First-principles data

PBEsol run on YSc₃As₄ (R3̄m) finished: E_form = -1.44 eV/atom
PBE0 run on hexagonal indium nitride finished: calculated min. direct gap = 1.182 eV [measured: band gap 0.7 eV (photoluminescence)]
HSE06@PBE run on WMoS₂Te₂, ultrathin sheet, biaxially strained in plane by +1.2% finished: electron affinity χ = 3.68 eV
PBEsol run on BeZn3S3Se (R3m) finished: calculated min. direct gap = 1.827 eV
MACE-MPA-0 (machine-learned potential) run on MgZnSc₄O₈ (F4̄3m) finished: GH = 70.24 GPa, Hill Young's modulus EH = 182.1 GPa, elastic tensor component C11 = 217.8 GPa, elastic tensor component C12 = 114.4 GPa, elastic tensor component C44 = 86.24 GPa
PW91 run on Cu₃TeS₃Cl (R3m), +1% equibiaxial strain in (112̄0) finished: CBM effective mass = 0.38 mₑ
r2SCAN run on Mn₅FeSn₂ (Amm2), +2.4% equibiaxial strain in (010) finished: net spin moment = 2.30 Bohr magnetons per atom
PBE run on PdNiGeSi (Pmc2₁), under uniaxial strain of +2.4% in the [100] direction finished: calculated energy band gap = 0.00 eV
PBE run on CuGaSi (F4̄3m), at the lattice parameters of AgGaSi (remark: doubtful) finished: lowest optical phonon frequency at Γ (imaginary shown as negative) = 43.26 1/cm
SevenNet-0 (machine-learned potential) run on Co₅Cu (P6̄m2) finished: atomic volume = 11.0 Å^3/atom
revPBE run on ZrAgZnC2 (I-4m2), -1.6% biaxial strain in the (001) plane finished: DOS within ~0.2 eV of EF = 0.442 states/eV per atom, energy relative to the unstrained structure = 6.212 meV atom⁻¹, average in-plane normal stress (+ tensile, − compressive) = -3.100 GPa
PBE+D3(BJ) run on InGaSSe (P6̄m2), +1% equibiaxial strain in (0001) finished: a = 3.843 Å, c = 15.91 Å, crystal density = 4.825 g cm⁻³, average nearest-neighbor distance = 2.519 Å, distance from indium to the closest atom in its first coordination shell = 2.619 Å, longest In bond length in the first coordination shell = 2.780 Å